DFT results

Formula, Space group, System, Method, V/N [Å³/atom], expt.
A7 Sb, -, +1% [1-100] uniaxial strain, PBE+D3(BJ), 30, unstrained Sb (R-3m): volume = 30.14 Å³/atom (diffraction)
cubic NaSr, "Pm-3m, No. 221", -, PET-OMat-S (machine-learned potential), 46, -
hexagonal RhNb, "P63/mmc, No. 194", -, MACE-MPA-0 (machine-learned potential), 18, RhNb (P4/mmm): volume = 15.38 Å³/atom (diffraction)
L12 Pt3Y, -, -, PET-MAD-S 1.6 (machine-learned potential), 17, volume = 16.93 Å³/atom (diffraction)
rock-salt MgS, Fm-3m, -, MACE-MPA-0 (machine-learned potential), 18, volume = 17.61 Å³/atom (diffraction)
antiperovskite SnCa3N, -, -, r2SCAN meta-GGA, 23, -
rhombohedral NbKO3, -, -, DFT (PBEsol), 13, NbKO3 (P4mm): volume = 12.98 Å³/atom (diffraction)
body-centered cubic Ta, -, +1% equibiaxial strain in (001), DFT (PBE), 18, unstrained Ta (Im-3m): volume = 18.01 Å³/atom (diffraction)
trigonal GaBNP, "P3m1, No. 156", -, DFT (PBEsol), 12, -
rock-salt TiN, -, -, GFN1-xTB (tight binding), 9, volume = 9.51 Å³/atom (diffraction)
orthorhombic PbGe3O8, "Immm, No. 71", -, DFT (PBE), 11, -
zinc-blende CuI, -, -, DFT (PBEsol), 26, volume = 27.74 Å³/atom (diffraction)